First-principles data

With DFT-HSE06, we obtain for Sr3Al (No. 123) a heat of formation of -0.1 eV/atom.
Calculations on Al2Ti2O7 (No. 15) with DFT-HSE06 yield a calculated minimum direct energy gap of 5.448 eV.
Calculations on krypton (Kr) (No. 194) (+2% strain applied along the [1-100] axis) with r2SCAN+D3(BJ) yield an atomic volume of 47 Å^3/atom.
Calculations on Ti3Co2Al3 (No. 189) with PET-OMat-S (machine-learned potential) yield an atomic volume of 15 Å^3/atom.
Calculations on MnHg3Se4 (No. 215) with r2SCAN+rVV10 yield a DOS within ~0.2 eV of E_F of 0.034 states/eV per atom, a spin polarization P close to the Fermi level of 86.52 % and a largest atomic spin magnetic moment of 4.359 Bohr magnetons.
With DFT-PBEsol, we obtain for Mg2LaSmCu4 (P-6m2) (-0.5% uniaxial strain along [0001]) an a of 4.578 angstrom, a c-axis lattice parameter of 8.596 angstrom, a volumetric mass density of 6.301 g/cm^3, a mean nearest-neighbour distance of 2.770 angstrom, a minimum distance from Sm to its nearest neighbors of 2.836 angstrom and a maximum first-shell Sm–neighbour separation r_max of 3.359 angstrom.
Calculations on Hf2Ir2Co2InPb (No. 115) with MS0 yield a net spin moment of 0.4 μB per atom.
Calculations on MnCo2Ni9 (No. 123) with DFT-r2SCAN yield a bulk elastic modulus of 205 GPa.
Calculations on Mn3HgS4 (No. 25) with SCAN (remark: not the ground state; doubtful: it includes the strain energy of another functional's geometry) yield a heat of formation of -0.8 eV/atom.
With DFT (LDA), we obtain for Sr4As2ClBr (No. 2) (under an applied pressure of 1.5 GPa) a calculated bandgap of 0.5 eV.
With v2-sregTM, we obtain for C32H30O8S2 (No. 2) (under an applied pressure of 1.5 GPa) a direction-averaged hole mass m_h (harmonic mean) of 5.832 m_e.
Calculations on Be2Mg3Se2Te3 (No. 160) ((0001) biaxial strain, ε = +2%) with DFT-r2SCAN yield a direction-averaged hole mass m_h (harmonic mean) of 0.511 m_e, a strain energy of 5.616 meV atom⁻¹ and an average in-plane normal stress (+ tensile, − compressive) of 1.662 GPa.
Calculations on C6H14Cl4CoAs2 (No. 14) with r2SCAN+D3(BJ) yield a mean distance between the As site and its first-shell neighbors of 1.480 angstrom.
Calculations on NaFeBi2O6 (R3) with DFT-HSE06 yield a net spin moment of 0.5 μB per atom.
Calculations on elpasolite Cs2NaYbF6 with DFT-PBEsol yield a minimum optical phonon frequency ω_min at the Γ point (imaginary modes negative) of 68.53 1/cm, an average electronic part of the relative permittivity of 2.342, a directionally averaged long-wavelength refractive index of 1.530 and a refractive index difference n_e − n_o of 0.000.
With GFN1-xTB (tight binding), we obtain for InAl5PAs5 (No. 156) an atomic volume of 22 Å^3/atom.
Calculations on Y8AsP3Sb4 (I4/mmm) with BEEF-vdW (remark: doubtful: it includes the strain energy of another functional's geometry) yield a heat of formation of -1.3 eV/atom.
Calculations on Ga2S3 (I41md) with DFT-PBEsol yield a CBM effective mass of 0.27 m_e.
With DFT (LDA), we obtain for Ti2CoAu (No. 123) a calculated bandgap of 0.0 eV.
With optB88-vdW, we obtain for Hf4B2GeZn (No. 187) a DOS within ~0.2 eV of E_F of 0.617 states/eV per atom.
Calculations on Ca2CdZnSe4 (No. 42) with DFT-PBEsol yield an atomic volume of 30 Å^3/atom.
With vdW-DF-cx, we obtain for Pt4Cd3Al (No. 139) an atomic volume of 16 Å^3/atom.
Calculations on Cs4Ag2AsP (No. 38) with DFT-HSE06 yield a volumetric mass density of 4.821 g/cm^3, a mean nearest-neighbour distance of 3.107 angstrom, an a of 6.502 angstrom, a lattice parameter b of 11.11 angstrom, a c-axis lattice parameter of 8.138 angstrom and a mean distance d_avg of the 2 nearest atoms from the P site of 2.450 angstrom.
Calculations on Sc2VPO8 (No. 119) (under an applied pressure of 3 GPa) with DFT-HSE06 yield a calculated minimum direct energy gap of 4.556 eV and a direction-averaged hole mass m_h (harmonic mean) of 5.303 m_e. Measurements on ScV0.5P0.5O4 (alloy, I41/amd) at ambient pressure find a band gap of 3.46 eV (295 K, diffuse reflectance).